Simulation summary

At the DFT-r2SCAN level, WNiB2 [Pnma] (remark: metallic, and in good metals electrons carry most of the heat) shows an electronic thermal conductivity from the Wiedemann–Franz law at 300 K of 29 W m⁻¹ K⁻¹, a bulk modulus divided by modulus of rigidity of 1.93, a P-wave velocity VP of 6.76 km/s, a transverse speed of sound of 3.74 km/s, a mean sound velocity vm of 4.17 km/s, a θD of 595 K and a minimum phonon thermal conductivity of 1.8 W m⁻¹ K⁻¹.

At the DFT-r2SCAN level, Pd2 W1 [Immm] (remark: metallic, and in good metals electrons carry most of the heat) shows a carrier thermal conductivity LσT at 300 K calculated with PBEsol of 47 W m⁻¹ K⁻¹, a bulk modulus divided by modulus of rigidity of 2.28, a P-wave velocity VP of 5.30 km/s, a transverse speed of sound of 2.79 km/s, a mean sound velocity vm of 3.12 km/s, a θD of 378 K and a minimum phonon thermal conductivity of 1.0 W m⁻¹ K⁻¹.

According to DFT-r2SCAN, Pt (platinum) [I4/mmm] (remark: metallic, and in good metals electrons carry most of the heat) has an electronic thermal conductivity from the Wiedemann–Franz law at 300 K of 150 W m⁻¹ K⁻¹, a bulk modulus divided by modulus of rigidity of 3.77, a P-wave velocity VP of 4.14 km/s, a transverse speed of sound of 1.84 km/s, a mean sound velocity vm of 2.07 km/s, a θD of 247 K and a minimum phonon thermal conductivity of 0.70 W m⁻¹ K⁻¹. Experiment gives Pt (Fm-3m) a transverse speed of sound of 1.7 km/s (298 K, approximate typical value), a mean speed of sound of 1.933 km/s (Debye average of CRC Handbook measured speeds) and a Debye temperature of 220 K (calorimetric, from heat capacity at moderate temperatures). Experiment gives Pt (phase not stated) a longitudinal speed of sound of 3960 m/s (from measured elastic properties).

At the DFT-r2SCAN level, Al4 Ni5 Sc1 [P4/mmm] (remark: metallic, and in good metals electrons carry most of the heat) shows an electronic thermal conductivity from the Wiedemann–Franz law at 300 K of 74 W m⁻¹ K⁻¹, a bulk modulus divided by modulus of rigidity of 2.46, a P-wave velocity VP of 6.44 km/s, a transverse speed of sound of 3.31 km/s, a mean sound velocity vm of 3.71 km/s, a θD of 476 K and a minimum phonon thermal conductivity of 1.4 W m⁻¹ K⁻¹.

According to DFT-r2SCAN, Al3 Ni2 Ta1 [P4/mmm] (remark: metallic, and in good metals electrons carry most of the heat) has an electronic thermal conductivity from the Wiedemann–Franz law at 300 K of 54 W m⁻¹ K⁻¹, a bulk modulus divided by modulus of rigidity of 1.92, a P-wave velocity VP of 6.12 km/s, a transverse speed of sound of 3.39 km/s, a mean sound velocity vm of 3.78 km/s, a θD of 475 K and a minimum phonon thermal conductivity of 1.3 W m⁻¹ K⁻¹.

According to DFT-r2SCAN, NiCu3 [C2/m] (remark: metallic, and in good metals electrons carry most of the heat) has an electronic thermal conductivity from the Wiedemann–Franz law at 300 K of 260 W m⁻¹ K⁻¹, a bulk modulus divided by modulus of rigidity of 2.79, a P-wave velocity VP of 5.35 km/s, a transverse speed of sound of 2.64 km/s, a mean sound velocity vm of 2.96 km/s, a θD of 395 K and a minimum phonon thermal conductivity of 1.2 W m⁻¹ K⁻¹.

At the DFT-r2SCAN level, Hf1 N5 Zr5 [C2/m] (remark: metallic, and in good metals electrons carry most of the heat) shows an electronic thermal conductivity from the Wiedemann–Franz law at 300 K of 19 W m⁻¹ K⁻¹, a bulk modulus divided by modulus of rigidity of 1.89, a P-wave velocity VP of 6.99 km/s, a transverse speed of sound of 3.89 km/s, a mean sound velocity vm of 4.34 km/s, a θD of 548 K and a minimum phonon thermal conductivity of 1.5 W m⁻¹ K⁻¹.

According to DFT-r2SCAN, BaRuIrGe2 [I-4m2] (remark: metallic, and in good metals electrons carry most of the heat) has an electronic thermal conductivity from the Wiedemann–Franz law at 300 K of 30 W m⁻¹ K⁻¹, a bulk modulus divided by modulus of rigidity of 1.41, a P-wave velocity VP of 4.00 km/s, a transverse speed of sound of 2.42 km/s, a mean sound velocity vm of 2.67 km/s, a θD of 288 K and a minimum phonon thermal conductivity of 0.65 W m⁻¹ K⁻¹.

At the DFT-r2SCAN level, ordered W₀.₅Mo₂.₅Al [P4̄m2] (remark: metallic, and in good metals electrons carry most of the heat) shows an electronic thermal conductivity from the Wiedemann–Franz law at 300 K of 32 W m⁻¹ K⁻¹, a bulk modulus divided by modulus of rigidity of 1.81, a P-wave velocity VP of 6.54 km/s, a transverse speed of sound of 3.69 km/s, a mean sound velocity vm of 4.10 km/s, a θD of 494 K and a minimum phonon thermal conductivity of 1.3 W m⁻¹ K⁻¹.

At the DFT-r2SCAN level, Ag1 Ga1 Sc1 Sn1 [Pmmm] (remark: metallic, and in good metals electrons carry most of the heat) shows an electronic thermal conductivity from the Wiedemann–Franz law at 300 K of 49 W m⁻¹ K⁻¹, a bulk modulus divided by modulus of rigidity of 2.08, a P-wave velocity VP of 4.34 km/s, a transverse speed of sound of 2.35 km/s, a mean sound velocity vm of 2.62 km/s, a θD of 290 K and a minimum phonon thermal conductivity of 0.70 W m⁻¹ K⁻¹.

At the DFT-r2SCAN level, ScZrRuCu [P4mm] (remark: metallic, and in good metals electrons carry most of the heat) shows an electronic thermal conductivity from the Wiedemann–Franz law at 300 K of 25 W m⁻¹ K⁻¹, a bulk modulus divided by modulus of rigidity of 2.36, a P-wave velocity VP of 5.29 km/s, a transverse speed of sound of 2.75 km/s, a mean sound velocity vm of 3.08 km/s, a θD of 356 K and a minimum phonon thermal conductivity of 0.90 W m⁻¹ K⁻¹.

At the DFT-r2SCAN level, Ag2 In4 Sc1 [P4/mmm] (remark: metallic, and in good metals electrons carry most of the heat) shows an electronic thermal conductivity from the Wiedemann–Franz law at 300 K of 43 W m⁻¹ K⁻¹, a bulk modulus divided by modulus of rigidity of 2.32, a P-wave velocity VP of 3.79 km/s, a transverse speed of sound of 1.98 km/s, a mean sound velocity vm of 2.22 km/s, a θD of 235 K and a minimum phonon thermal conductivity of 0.55 W m⁻¹ K⁻¹.

At the DFT-r2SCAN level, Y3Mg2Sn [P-3m1] (remark: metallic, and in good metals electrons carry most of the heat) shows an electronic thermal conductivity from the Wiedemann–Franz law at 300 K of 16 W m⁻¹ K⁻¹, a bulk modulus divided by modulus of rigidity of 1.76, a P-wave velocity VP of 4.55 km/s, a transverse speed of sound of 2.59 km/s, a mean sound velocity vm of 2.88 km/s, a θD of 286 K and a minimum phonon thermal conductivity of 0.61 W m⁻¹ K⁻¹.

At the DFT-r2SCAN level, Mg2ZrCu [I4/mmm] (remark: metallic, and in good metals electrons carry most of the heat) shows an electronic thermal conductivity from the Wiedemann–Franz law at 300 K of 20 W m⁻¹ K⁻¹, a bulk modulus divided by modulus of rigidity of 1.79, a P-wave velocity VP of 5.32 km/s, a transverse speed of sound of 3.01 km/s, a mean sound velocity vm of 3.34 km/s, a θD of 372 K and a minimum phonon thermal conductivity of 0.88 W m⁻¹ K⁻¹.

At the DFT-r2SCAN level, Sc6Rh7Al16 [Fm-3m] (remark: metallic, and in good metals electrons carry most of the heat) shows an electronic thermal conductivity from the Wiedemann–Franz law at 300 K of 7.8 W m⁻¹ K⁻¹, a bulk modulus divided by modulus of rigidity of 1.83, a P-wave velocity VP of 6.87 km/s, a transverse speed of sound of 3.87 km/s, a mean sound velocity vm of 4.30 km/s, a θD of 508 K and a minimum phonon thermal conductivity of 1.3 W m⁻¹ K⁻¹.

At the DFT-r2SCAN level, As1 Ga1 Ta1 [P4/nmm] (remark: metallic, and in good metals electrons carry most of the heat) shows an electronic thermal conductivity from the Wiedemann–Franz law at 300 K of 31 W m⁻¹ K⁻¹, a bulk modulus divided by modulus of rigidity of 1.71, a P-wave velocity VP of 5.06 km/s, a transverse speed of sound of 2.90 km/s, a mean sound velocity vm of 3.22 km/s, a θD of 374 K and a minimum phonon thermal conductivity of 0.92 W m⁻¹ K⁻¹.